Calculations on the point defect Vac_In⁰ (site 2 of 3) in Ca2GaIn8 [P4/mmm, #123] (33-atom supercell) with DFT-PBEsol (remark: doubtful: it relaxed to a cell whose proportions differ from the given one's by over 8%) yield a DOS near E_F (about ±0.4 eV) of 0.472 states/eV per atom.
Calculations on the (110) surface plane of Al2Ni3Zn [P4/mmm, #123] (film 8.1 angstroms in thickness) with r2SCAN-L yield a computed E_gap of 0.00 eV.
With HSEsol+SOC, we obtain for the (10-10) surface plane of AgF2Rb [R-3m, #166] (film 11.8 angstroms in thickness) (remark: doubtful: it includes the strain energy of another functional's geometry) a surface energy σ of 0.31 J/m2.
With DFT-PBEsol, we obtain for HfSi2Ta2 [P4/mbm, #127] a DOS near E_F (about ±0.4 eV) of 0.296 states/eV per atom.
Calculations on BaCa2OSb2Sr [I4mm, #107] with MACE-MPA-0 (machine-learned potential) yield an elastic modulus C44 of 21.78 GPa, a Poisson's ratio ν_H in the Hill approximation of 0.235, a polycrystalline longitudinal sound velocity of 4.192 km s⁻¹, an aggregate shear-wave velocity V_S of 2.467 km s⁻¹ and a Debye temperature from elastic wave velocities of 263.3 K.
With DFT-HSE06, we obtain for the point defect Vac_N⁰ (next to 4 Mo and 2 Nb) in MoN2Nb [Pmma, #51] (32-atom supercell) a DOS near E_F (about ±0.4 eV) of 0.339 states/eV per atom.
With PBEsol+SOC, we obtain for the (010) surface plane of B2GdRu2 [Fddd, #70] (film 6.7 angstroms in thickness) a work function of 4.26 eV.
With MACE-MPA-0 (machine-learned potential), we obtain for the (100) surface plane of N5Ta4 [I4/m, #87] (film 6.8 angstroms in thickness) a surface energy σ of 1.90 J/m2.
With DFT-HSE06, we obtain for Cu3VSTe3 [R3m] a bulk elastic modulus of 31 GPa.
Calculations on C2MnY [P63/mmc, #194] with DFT-HSE06 yield a DOS near E_F (about ±0.2 eV) of 0.259 states/eV per atom, an electron spin polarization in an energy window around E_F of -9.37 % and a largest on-site spin moment of 3.228 μB.
Calculations on the (11-20) surface plane of 1T-PdSe2 [P-3m1, #164] (film 7.5 angstroms in thickness) with DFT-PBEsol yield a work function of 4.81 eV. When PdSe2 (puckered pentagonal layered, Pbca) is measured, the work function is 4.88 eV (film, 20 layers, Kelvin probe force microscopy).
Calculations on Fe substituting for Sn in Sr2SnO4 [P42/ncm] (1 in 4) with HISS yield a computed maximum bandgap in the neighbourhood of the Fermi energy of 2.083 eV, a computed gap between the highest occupied and lowest unoccupied levels of 2.083 eV, a net magnetic moment of the simulation cell (spin only) of 4 μB and a largest on-site spin moment of 3.554 μB. In experiments on undoped Sr2SnO4 (Cmce), the optical gap is 4.6 eV (roughly, at an unstated temperature, by optical absorption).
With PBEsol+D3, we obtain for the point defect Te_S (site 7 of 7) in Mg3Pb5S7Se [Cm, #8] (substituted fraction x = 1/21) (remark: doubtful: it includes the strain energy of another functional's geometry) a substitutional energy of 1.23 eV.
Calculations on the point defect S_Bi in BiIn [P4/nmm, #129] (substituted fraction x = 1/16) with HSEsol yield a DOS near E_F (about ±0.4 eV) of 0.237 states/eV per atom.
Calculations on the (010) surface of ZrMnGe [Pnma] (3.7 Å film) with DFT-r2SCAN yield a net magnetization of 0.99 μ_B/atom.
With WC, we obtain for the point defect Cd_Nb (12-fold site) in B2Nb3 [P4/mbm, #127] (substituted fraction x = 1/18) (remark: doubtful: it includes the strain energy of another functional's geometry) a substitutional energy of 1.96 eV.
Calculations on CsKLiAlH6 [F-43m] with DFT-HSE06 yield a bulk elastic modulus of 28 GPa.
Calculations on the point defect Sb_Si in IrLaNSi [P4/nmm, #129] (substituted fraction x = 1/8) with AM05 yield a DOS near E_F (about ±0.4 eV) of 0.318 states/eV per atom.
With r2SCAN+rVV10, we obtain for a two-dimensional crystal of MnNi2S6 [C2/m, #12] (1 monolayer) a cleaving energy of 0.32 J/m2.
With PET-MAD-S 1.6 (machine-learned potential), we obtain for the point defect C_i⁰ in CuNi4Ta [F-43m, #216] (vs. pure elements, 24 atoms/cell) (remark: doubtful) a formation energy E_f of 2.15 eV.
With DFT-PBEsol, we obtain for the point defect Ga_In in double perovskite Ba2InO6Sb (substituted fraction x = 1/4) a substitutional energy of -0.24 eV.
With DFT-PBEsol, we obtain for the point defect Bi_Mg in layered hexagonal MgMoN2 (substituted fraction x = 1/8) a computed maximum bandgap in the neighbourhood of the Fermi energy of 0.565 eV and a computed gap between the highest occupied and lowest unoccupied levels of 0.000 eV.
With DFT-r2SCAN, we obtain for the (100) surface plane of AlGaHf [P4/nmm, #129] (film 5.8 angstroms in thickness) an average nearest-neighbor distance of 2.654 Å, a slab thickness between the outermost nuclei of 4.210 Å and a shortest interatomic contact of 2.618 Å.
With DFT-HSE06, we obtain for ordered RuAl1.5Ga0.5 [C2, #5] an average volume per atom of 13.7 A^3/atom.
With DFT-PBEsol, we obtain for Al2InS8Sr2V [P-42m, #111] a G_VRH of 18.10 GPa, an E_Hill of 46.71 GPa, a largest normal-mode wavenumber at the simulation cell's Brillouin-zone center of 465.7 cm-1, a largest on-site spin moment of 1.714 μB, an energy relative to the composition-weighted average of SrVAlS4 and SrInAlS4 in their P4/nbm forms of 5.598 meV atom⁻¹ and a Poisson's ratio ν_H in the Hill approximation of 0.290.
Calculations on the (010) surface plane of N6ScY5 [C2/m, #12] (film 15.3 angstroms in thickness) with DFT-HSE06 yield a computed E_gap of 1.00 eV.
With DFT (LDA), we obtain for Bi substituting for Te (next to 3 Hg and 1 Zn) in MgHg2ZnTe4 [R3m] (1 in 16) (remark: doubtful: the moment doesn't fit the electron count, so bands are partly filled on this k-mesh) a net magnetic moment of the simulation cell (spin only) of 0.561 μB and a largest on-site spin moment of 0.172 μB.
Calculations on the (100) surface plane of AlW [P4/nmm, #129] (film 13.0 angstroms in thickness) with PET-OMAD-S (machine-learned potential) yield a surface energy σ of 2.86 J/m2.
Calculations on O4Sc4Se4Ti [C2/m, #12] with DFT-PBEsol yield a formation energy from the elements of -2.55 eV per atom.
Calculations on In4O8Sn [C2/m, #12] with DFT-r2SCAN yield a computed maximum bandgap in the neighbourhood of the Fermi energy of 1.685 eV and a computed gap between the highest occupied and lowest unoccupied levels of 1.685 eV.
With DFT-PBEsol, we obtain for the point defect Fe_Ir in CaIrSr2 [Pnma, #62] (substituted fraction x = 1/8) (remark: doubtful: the cell isn't fully relaxed) a substitutional energy of 2.45 eV.
With DFT-PBEsol, we obtain for the point defect Bi_Ta in CuAl2-type NiTa2 (substituted fraction x = 1/16) a DOS near E_F (about ±0.4 eV) of 0.877 states/eV per atom.